First-principles data

Calculations on CrPt6Cu (space group I4/mmm, No. 139) with LDA yield a magnetic moment of 0.26 μB per atom.

Calculations on WNi7 (space group Fm-3m, No. 225) with PBEsol+SOC yield a magnetic moment of 0.07 μB per atom.

With HSE06, we obtain for Co3Pd (space group Pmmn, No. 59) (with the lattice vectors of Co3Ni) a magnetic moment of 1.49 μB per atom.

Calculations on Ru2Co2Cu (space group I4mm, No. 107) with PBEsol+SOC yield a magnetic moment of 0.15 μB per atom.

Calculations on Fe3Sn (space group P6_3/mmc, No. 194) (biaxially strained by +1% in the (10-10) plane, cell otherwise fixed) with r2SCAN yield a magnetic moment of 2.01 μB per atom. Experimentally, unstrained Fe3Sn (P63/mmc) has a saturation moment per atom of 1.7 μB (single crystal, 2 K, SQUID magnetometry).

With r2SCAN, we obtain for NaAc2FeO6 (space group Fm-3m) (remark: not the ground state) a magnetic moment of 0.30 μB per atom.

With r2SCAN, we obtain for LaV2O6 (space group C2/m, No. 12) ((010) biaxial strain, ε = +3%) a magnetic moment of 0.11 μB per atom.

With PBEsol, we obtain for V4Pd3Pt (space group Fmm2, No. 42) (with the lattice vectors of Ti4Pd3Pt) a magnetic moment of 0.24 μB per atom.

With rVV10, we obtain for Os2Fe4GaSn (space group Amm2, No. 38) ((010) biaxial strain, ε = +2.4%) a magnetic moment of 1.20 μB per atom.

With r2SCAN, we obtain for Mn5Te4 (space group I4/m, No. 87) (ferromagnetic (001) planes stacked antiferromagnetically) a magnetic moment of 0.00 μB per atom.

Calculations on Sr2NiTeO6 (space group I4/m, No. 87) with r2SCAN+rVV10 (remark: not the ground state) yield a magnetic moment of 0.20 μB per atom.

With r2SCAN, we obtain for TiAlO3 (space group Pnma) (+1.5% uniaxial strain along [010]) a magnetic moment of 0.20 μB per atom.